| compound | symmetry | system | method | remark | result | expt. |
|---|---|---|---|---|---|---|
| Hf1 O6 Sr2 Zr1 | Amm2 | - | AM05 | doubtful: the result may have an error that comes from the set-up or the analysis | electron effective mass m* 0.61 m_e | - |
| Ge1 Si1 Sn1 | Imma | - | PBEsol | - | atomic volume 25.4 Å³ per atom | - |
| NbW2Mo | Pmmm | - | PET-OMat-S (machine-learned potential) | - | atomic volume 16.5 Å³ per atom | - |
| ordered GaP₀.₆As₀.₄ | R3m | - | GFN1-xTB (tight binding) | - | elastic modulus C44 31.98 GPa; Poisson's ratio (Voigt–Reuss–Hill average) 0.265; theoretical Vickers hardness (Hv, empirical model) 5.360 GPa; polycrystalline longitudinal elastic wave velocity vl 5.106 km/s; polycrystalline transverse sound velocity 2.885 km/s; θD^el 335.8 K | - |
| Al1 As3 Ga3 P1 | Cm | (010)-plane biaxial strain: +0.8% | PBEsol | - | theoretical bandgap 0.79 eV | - |
| N2 V1 Zr1 | Imm2 | - | PBE | - | magnetic moment per atom 0.17 Bohr magnetons per atom | - |
| ordered Sn₀.₅Si₀.₅O₂ | Cmmm | (010)-plane biaxial strain: +1% | rigid-ion Morse (force field) | - | ΔE vs. the undeformed cell 4.222 meV atom⁻¹; ⟨σ∥⟩ (tension positive) 6.571 GPa | - |
| In6AlN5As2 | R3m | - | PET-OMat-S (machine-learned potential) | - | G_VRH 27.21 GPa; E_Hill 73.98 GPa; elastic modulus C11 118.7 GPa; elastic modulus C12 64.13 GPa; elastic modulus C13 67.76 GPa; elastic modulus C33 163.9 GPa | - |
| NaLaZr2O6 | P4/mmm | - | PBEsol | - | bulk modulus K 168 GPa | - |
| ordered W₀.₁₂₅Mo₀.₈₇₅N | P6̄m2 | -2% uniaxial strain parallel to [11̄00] | MACE-MPA-0 (machine-learned potential) | - | ΔE vs. the undeformed cell 6.885 meV atom⁻¹; σ (uniaxial, tension positive) -11.21 GPa | - |
| ordered Sn₀.₂₅Ge₀.₇₅ | P3̄m1 | (0001)-plane biaxial strain: +3% | PET-OMAD-S (machine-learned potential) | - | lowest optical-branch frequency at the BZ center (negative for an imaginary mode) 32.88 cm^-1 | - |
| CoNiCu4 | R-3m | - | LDA | - | magnetic moment per atom 0.22 Bohr magnetons per atom | - |
| NaBiTi₂O₆ (sodium bismuth titanate) | C2/m | (100)-plane biaxial strain: +1% | PBE | doubtful | directional harmonic mean hole mass ⟨1/mh*⟩⁻¹ 1.219 m_e | - |
| Mg2GeO4 | Fd-3m | +2% biaxial strain in the (110) plane | LDA | - | electron effective mass m* 0.31 m_e | - |
| ordered PbS₀.₂Se₀.₈ | I4/mmm | (110)-plane biaxial strain: -1.5% | GFN1-xTB (tight binding) | - | ΔE vs. the undeformed cell 11.21 meV atom⁻¹; ⟨σ∥⟩ (tension positive) -4.868 GPa | - |
| Co1 Fe2 Ni1 | P4/mmm | (001)-plane biaxial strain: -0.5% | MEAM (force field) | - | ΔE vs. the undeformed cell 0.431 meV atom⁻¹; ⟨σ∥⟩ (tension positive) -1.221 GPa | - |
| Ge1 Ti1 | F4̄3m | lattice parameters set to SnGe values | r2SCAN | - | bulk modulus K 34 GPa | - |
| C2 Hf1 N3 Ti4 | R3m | - | PET-OMat-S (machine-learned potential) | - | elastic modulus C44 170.5 GPa; Poisson's ratio (Voigt–Reuss–Hill average) 0.235; polycrystalline longitudinal elastic wave velocity vl 8.196 km/s; polycrystalline transverse sound velocity 4.826 km/s; θD^el 731.2 K | - |
| C2 Ge1 O6 | C222 | - | mBJ | doubtful | directional harmonic mean hole mass ⟨1/mh*⟩⁻¹ 3.073 m_e | - |
| Ga4P2AsSb | Cm | - | PBEsol | - | calculated density 4.928 g/cc; average nearest-neighbor distance 2.400 Å; lattice constant a 13.25 Å; lattice parameter b 4.003 Å; unit cell dimension c 6.935 Å; β angle of the conventional unit cell 100.1 ° | - |
| Pd3 Rb2 Se4 | Fddd | - | RPBE | - | E_f -0.70 eV per atom | - |
| Al1 Bi2 Fe1 O6 | R3 | +2% uniaxial strain parallel to [0001] | LDA+U | - | electron effective mass m* 2.80 m_e | - |
| Bi₂Te₃ (bismuth telluride) | R3̄m | - | PBE+D3 | - | atomic volume 34.5 Å³ per atom | volume = 33.87 Å³/atom (diffraction) |
| Ag1 Al1 Co1 | I4mm | - | PBE | - | theoretical bandgap 0.00 eV | - |
| As1 Ga4 In1 P4 | R3m | - | PET-MAD-S 1.6 (machine-learned potential) | - | atomic volume 21.8 Å³ per atom | - |
| ordered MoS₁.₇₅Se₀.₂₅ | P3m1 | (0001)-plane biaxial strain: -1% | GFN1-xTB (tight binding) | doubtful: it relaxed to a cell whose proportions differ from the given one's by over 8% | atomic volume 17.9 Å³ per atom | - |
| Ag2 Na3 | P4/mmm | - | PET-OMAD-S (machine-learned potential) | - | atomic volume 24.2 Å³ per atom | - |
| KNbO₃ (potassium niobate) | Pm3̄m | (110)-plane biaxial strain: -1.5% | HSE06@PBE | - | theoretical bandgap 3.35 eV | - |
| Li2H2OS | Pm | - | SevenNet-l3i5+D3(BJ) (machine-learned potential) | - | atomic volume 10.5 Å³ per atom | - |
| Nb1 O5 V1 | Cm | under biaxial strain of -3.6% in the (001) plane, other dimensions fixed | PBE | - | theoretical bandgap 1.70 eV | - |
| Cd1 Ge2 O7 Sn1 | C2 | - | PBEsol | - | theoretical bandgap 1.79 eV | - |
| Ge6 Si5 Sn1 | Pm | - | r2SCAN | - | lattice constant a 6.907 Å; lattice parameter b 3.984 Å; unit cell dimension c 9.767 Å; calculated density 4.293 g/cc; average nearest-neighbor distance 2.410 Å; β angle of the conventional unit cell 90.06 ° | - |